Simulation summary

SCAN gives C18H10F2N2 in P21/c (remark: doubtful: it includes the strain energy of another functional's geometry) a formation energy of -0.19 eV/atom.
PET-OMat-S (machine-learned potential) predicts that Ca2BiInS5 in Cmc21 has a lowest optical phonon at the zone centre (negative if imaginary) of 34.40 cm⁻¹.
DFT-LDA gives Na2PbSnO4 in P-6m2 a density of states within about 0.2 eV of the Fermi level of 0.096 states/eV per atom.
PET-OMat-S (machine-learned potential) gives PtCu3 in Pm-3m a formation energy of -0.15 eV/atom. When it is measured, the formation enthalpy is -43.19 kJ/mol (powder, direct synthesis calorimetry).
r²SCAN predicts that Fe3Au8 in C2/m (spins ferromagnetic) has a magnetic moment of 0.92 μB/atom.
SOGGA predicts that CaZnAsI in R-3m (+5.4% shear strain between [1-100] and [0001]) has an electron effective mass of 0.13 m_e.
BEEF-vdW predicts that Fe2Co5Ni in I4/mmm has a volume of 11.2 Å³/atom.
PET-OMat-S (machine-learned potential) gives Hf2Te in C2/m (+3% biaxial strain parallel to (001)) a volume of 25.1 Å³/atom.
SevenNet-0 (machine-learned potential) gives MgCd3O4 in Cmmm (Immm-ordered) a formation energy of -1.42 eV/atom.
GGA-PBEsol gives Mg3In2Si3 in Immm a formation energy of 0.04 eV/atom.
GGA-PBEsol predicts that CaNiO in P42/mmc has a volume of 14.1 Å³/atom.
TASK gives VWO5 in C2/c a density of states within about 0.4 eV of the Fermi level of 0.393 states/eV per atom.